DFT results

## monoclinic Cu3POSe3 (Cm, No. 8)
HSE06 hybrid DFT results
atomic volume: 19 Å3/atom

## trigonal RbY2BiTe2 (P-3m1, No. 164)
r2SCAN+rVV10 results
atomic volume: 35 Å3/atom

## orthorhombic SrBiCuS3 (Cmcm, No. 63)
r2SCAN meta-GGA results
atomic volume: 23 Å3/atom

## triclinic CdZn3In2Al2As4S4 (P1, No. 1)
r2SCAN meta-GGA results
atomic volume: 23 Å3/atom

## cubic bismuth(III) oxide (Pa-3, No. 205)
r2SCAN+rVV10 results
atomic volume: 18 Å3/atom
observed: Bi2O3 (P-421c): volume 16.88 Å³/atom (diffraction)

## rhombohedral Ti6Al2Sn2N3 (R-3m, No. 166)
r2SCAN meta-GGA results
atomic volume: 14 Å3/atom

## hexagonal Y2AgGaO5 (P-6m2, No. 187)
r2SCAN meta-GGA results
atomic volume: 14 Å3/atom

## rhombohedral Zn2InS4 (R-3m, No. 166)
r2SCAN+rVV10 results
atomic volume: 20 Å3/atom

## tetragonal AcRhGe3 (I4mm, No. 107)
r2SCAN meta-GGA results
atomic volume: 21 Å3/atom

## orthorhombic Cu(N2)(AsF6) (P212121, No. 19)
r2SCAN meta-GGA results
atomic volume: 15 Å3/atom

## Nd3CuO6 (C2/m)
r2SCAN meta-GGA results
atomic volume: 15 Å3/atom

## trigonal Li7CaBi (P3m1, No. 156)
r2SCAN+rVV10 results
atomic volume: 22 Å3/atom

## CaZn(NH2)2F2 (Cmcm)
HSE06 hybrid DFT results
atomic volume: 11 Å3/atom

## monoclinic Zr8Pb5C6 (P2/m, No. 10)
r2SCAN meta-GGA results
atomic volume: 19 Å3/atom

## orthorhombic CsMgAlS3 (C2221, No. 20)
r2SCAN+rVV10 results
atomic volume: 28 Å3/atom

## monoclinic Zr2In2Si3Te (P21/m, No. 11)
r2SCAN+rVV10 results
atomic volume: 22 Å3/atom

## tetragonal CaCdBe(SeO4)F4 (I-4m2, No. 119)
r2SCAN meta-GGA results
atomic volume: 13 Å3/atom

## tetragonal BaIrSi (P4/nmm, No. 129)
GGA-PBEsol results
atomic volume: 27 Å3/atom

## monoclinic W3Re2O16 (C2, No. 5)
r2SCAN+U+rVV10 results
atomic volume: 14 Å3/atom

## LuSc2N (P63/mmc)
r2SCAN meta-GGA results
atomic volume: 19 Å3/atom

## Ir12Zn7Al4Si (P-3m1)
r2SCAN meta-GGA results
atomic volume: 13 Å3/atom

## rhombohedral Ti3TaN4 (R-3m, No. 166)
r2SCAN meta-GGA results
atomic volume: 10 Å3/atom

## monoclinic vanadium(V) oxide (C2/m, No. 12)
r2SCAN+U+rVV10 results
atomic volume: 13 Å3/atom
observed: V2O5 (Pmmn): volume 12.91 Å³/atom (diffraction)

## monoclinic SrCa(O2)2 (C2/m, No. 12)
r2SCAN meta-GGA results
atomic volume: 14 Å3/atom

## trigonal Ba2Pd6Si (P-3m1, No. 164)
r2SCAN meta-GGA results
atomic volume: 20 Å3/atom

## rhombohedral Ti2TaGe2C2 (R-3m, No. 166)
r2SCAN meta-GGA results
atomic volume: 13 Å3/atom

## trigonal Cs2KCu44Ag6 (P-3, No. 147)
r2SCAN meta-GGA results
atomic volume: 17 Å3/atom

## triclinic Sc5Te4Se4 (P-1, No. 2)
r2SCAN+rVV10 results
atomic volume: 27 Å3/atom

## NiNb2O6 (Pbcn)
r2SCAN meta-GGA results
atomic volume: 11 Å3/atom
observed: volume 11.09 Å³/atom (diffraction)

## trigonal La3Al5SiO14 (P3, No. 143)
r2SCAN meta-GGA results
atomic volume: 12 Å3/atom

## hexagonal beryllium telluride (P63mc, No. 186)
HSE06 hybrid DFT results
atomic volume: 22 Å3/atom

## orthorhombic Ta2N3 (Cmcm, No. 63)
r2SCAN meta-GGA results
atomic volume: 12 Å3/atom